Task: estimate the DFT (r2SCAN) result for IrPdGe (P4/nmm, no. 129) (biaxial ε∥ = -1%, (100) plane).
Answer: electronic DOS in a window of about ±0.2 eV centered on the Fermi energy 0.636 states/eV per atom, strain energy 2.604 meV atom⁻¹ and mean biaxial stress (tension positive) -2.514 GPa

Task: estimate the WC result for NaCl-type ErP (remark: not the ground state; doubtful: the run may have ended in a false, metastable or unconverged electronic or spin state).
Answer: electronic DOS in a window of about ±0.2 eV centered on the Fermi energy 8.389 states/eV per atom, ⟨vF⟩ 0.356 10⁵ m/s, electron spin polarization in an energy window around EF -95.82 % and highest spin moment of any atom 2.675 Bohr magnetons
As measured, it has an ordered moment of 5.7 μB (powder, for Er, neutron diffraction).

Task: estimate the DFT (r2SCAN) result for Mo2Co (I4/mcm, no. 140) (ε_[110] = -0.75%, uniaxial).
Answer: electronic DOS in a window of about ±0.2 eV centered on the Fermi energy 1.002 states/eV per atom, strain energy 0.646 meV atom⁻¹ and σ_uniaxial (tensile > 0) -2.075 GPa

Task: estimate the DFT (PBEsol) result for CrGa2As2 (Ibam, no. 72) (at the lattice parameters of CrGa2Sb2).
Answer: electronic DOS in a window of about ±0.2 eV centered on the Fermi energy 0.279 states/eV per atom, electron spin polarization in an energy window around EF 35.20 % and highest spin moment of any atom 2.030 Bohr magnetons